First-principles data

When the (0001) surface of Li2CeN2 [P-3m1] is calculated with r2SCAN meta-GGA, the surface energy γ is 0.71 J/m^2.
When scheelite-type CaMoO4 (no spin) is calculated with r2SCAN meta-GGA, the formation enthalpy is -2.75 eV/atom. In the lab, CaMoO4 (I41/a) shows a formation enthalpy of -2.671 eV/atom (298 K).
We ran r2SCAN with independent particles and HSE06's gap, where absorption reaches 1 per μm on half-Heusler NbRuSb [F-43m] (remark: by direct transitions alone, 1.32 eV above the indirect gap) and found that its threshold energy hν for an absorption coefficient of 1 per micron is 2.32 eV.
We ran r2SCAN meta-GGA on tetragonal HgNa2O4Si [I-42m, tetragonal] and found that its total (electronic + ionic) dielectric constant is 8.5.
We ran Boltzmann equation in r2SCAN on monoclinic Al7N8Y [Cm, monoclinic] and found that its lattice thermal conductivity anisotropy ratio κ_max/κ_min at 300 K (BTE, r2SCAN) is 1.10, its lowest directional κL at 300 K (r2SCAN, phonon BTE) is 39.14 W/m·K, its mean phonon Γ/ω at 300 K (r2SCAN BTE) is 0.40 % and its r²SCAN-calculated mean κph at 300 K is 41.0 W/m·K.
We ran r2SCAN meta-GGA on tetragonal KO3 [I4/mcm, tetragonal] and found that its net magnetic moment μ is 0.00 μB per atom.
We ran G0W0 with the Wannier-Mott model (from r2SCAN) on orthorhombic AgInMg2S4 [Pmn21, orthorhombic] (remark: with the binding by the Wannier-Mott model) and found that its calculated optical band gap (G0W0-BSE) is 3.22 eV and its G0W0-BSE energy of the first direct exciton is 3.22 eV.
When calcite-type BO3Sc is calculated with r2SCANh, the net magnetic moment μ is 0.00 μB per atom.
We ran r2SCAN meta-GGA on tetragonal ordered ZnGe0.5Si0.5As2 [I-4, tetragonal] and found that its κL along a at 300 K (BTE, r2SCAN) is 19.43 W/m·K, its lattice thermal conductivity along the b axis at 300 K (BTE, r2SCAN) is 19.43 W/m·K, its c-axis lattice thermal conductivity at 300 K from the Boltzmann transport equation with r2SCAN is 19.12 W/m·K, its Λ50 at 300 K (phonon BTE, r2SCAN) is 244.4 nm, its mean κ_lat at 300 K with no phonon–isotope scattering (r2SCAN phonon BTE) is 20.02 W/m·K and its relative weight of four-phonon processes in the scattering of heat-conducting phonons at 300 K (r2SCAN Boltzmann transport) is 9.0 %.
When monoclinic NiS8V4 [C2/m, monoclinic] (double counting: following, kelvin: 600) is calculated with r2SCAN+DMFT at 600 K, paramagnetic, the Eg (DMFT, paramagnetic) is 0.0 eV and the maximum DMFT instantaneous local moment √⟨m_z²⟩ is 1.94 μ_B.
When tetragonal MnO6SbSr2 [I4/m, tetragonal] (temperature: 300) is calculated with Boltzmann equation in the hybrid HSE06, the mean relative phonon linewidth at 300 K (BTE, HSE06) is 3.33 % and the wave-like tunneling fraction of κL at 300 K from the Boltzmann transport equation with HSE06 is 11.02 %.
When La3YO6 [R-3] (gap: HSE06, wavelength: 589, thickness: 500) is calculated with r2SCAN meta-GGA, the calculated Kane energy EP of the lowest direct interband transition is 0.04 eV.
We ran r2SCAN meta-GGA on orthorhombic C2HfZr2 [Fddd, orthorhombic] and found that its net magnetic moment μ is 0.00 μB per atom.
When spinel Ga2O4Zn [Fd-3m, cubic] is calculated with r2SCAN meta-GGA, the ρ is 6.18 g/cm^3, the signed distance to the hull of all other phases (positive above) is -54 meV/atom and the atomization energy per atom is 4.66 eV/atom. In the lab, it shows a density of 6.1544 g/cm³.
When tetragonal ordered Hf0.75Ti0.25O2 [I-42m, tetragonal] is calculated with r2SCAN+rVV10, the calculated bandgap energy is 3.88 eV.
We ran r2SCAN meta-GGA on tetragonal CuIn3Mg4(001) surface [P4/mmm, tetragonal] and found that its surface energy γ is 0.75 J/m^2.
When orthorhombic B3NbZr [Cmcm, orthorhombic] is calculated with r2SCAN meta-GGA, the net magnetic moment μ is 0.00 μB per atom.
We ran r2SCAN+U on angelellite (As2Fe4O11) and found that its formation enthalpy is -1.59 eV/atom.
When tetragonal ordered Mg0.6Hg0.4Se [I-4m2, tetragonal] is calculated with r2SCAN+rVV10, the net magnetic moment μ is 0.00 μB per atom.
When BaCaSn [Pnma] is calculated with Boltzmann equation in r2SCAN, the proportion of the phonon thermal conductivity due to interband tunnelling at 300 K in r2SCAN is 4.58 %, the lattice thermal conductivity anisotropy ratio κ_max/κ_min at 300 K (BTE, r2SCAN) is 1.19, the lowest directional κL at 300 K (r2SCAN, phonon BTE) is 1.50 W/m·K, the average frequency-normalised phonon broadening at 300 K at the r2SCAN level is 1.4 % and the directionally averaged lattice thermal conductivity κL at 300 K from the r2SCAN phonon BTE is 1.60 W/m·K.
We ran r2SCANh on baddeleyite-type NNbO and found that its average volume per atom is 10.6 Å3/atom. As measured, NNbO (P21/c) has a volume of 10.65 Å³/atom (diffraction).
When wurtzite-stannite CdGeLi2S4 is calculated with r2SCAN meta-GGA, the shear modulus of elasticity is 18 GPa and the tensile modulus is 47 GPa.
We ran PBE0 on triclinic ordered CaZr0.5Ti0.5SiO5 [P-1, triclinic] and found that its calculated lowest direct bandgap is 5.89 eV, its ρ is 3.73 g/cm^3 and its signed distance to the hull of all other phases (positive above) is 10 meV/atom.
When cubic Li3NbS4 [P-43m, cubic] is calculated with HSE06 hybrid DFT, the calculated bandgap energy is 3.84 eV.
When LaCrOTe2 [Pnma] is calculated with r2SCAN meta-GGA, the formation enthalpy is -1.86 eV/atom.
When monoclinic CuGa3Hf2 [Cm, monoclinic] is calculated with r2SCAN, from the optical spectrum, the ωp,intra is 3.70 eV.
When BiIrSe [P213] is calculated with r2SCAN, averaged at 300 K, over all directions, the avg. mh* is 0.41 m_e.
When trigonal CaN2Zn2 [P-3m1, trigonal] is calculated with ensemble Monte Carlo (on r2SCAN's valleys corrected by HSE06), the percentage fall in electron velocity from its maximum on doubling the field is 42 %, the maximum of the electron velocity–field curve is 2.67 10⁷ cm/s, the field E at which electron vd reaches 90% of v_max is 110 kV/cm, the longitudinal electron mobility (∥ E, Monte Carlo) is 790 cm2/V·s, the field strength at which the electron drift velocity vd peaks is 150 kV/cm and the average energy per electron in an electric field of 300 kV/cm is 1.235 eV.
We ran r2SCAN meta-GGA on hexagonal CdGaNd [P-62m, hexagonal] and found that its shear modulus of elasticity is 46 GPa and its tensile modulus is 112 GPa.
We ran DFT (PBEsol) on orthorhombic LaNiSi2 [Cmcm, orthorhombic] and found that its ρ is 6.02 g/cm^3, its signed distance to the hull of all other phases (positive above) is -29 meV/atom and its total density of states (TDOS) at EF is 0.46 per eV per atom.
We ran PBEsol, at 300 K with vibrations on cubic Co7Fe [Fm-3m, cubic] and found that its vibrationally corrected PBEsol equilibrium volume at 300 K is 10.62 Å3/atom.
When the (11-21) surface of Hf6N [P-31m] is calculated with r2SCAN meta-GGA, the vacuum work function is 3.97 eV.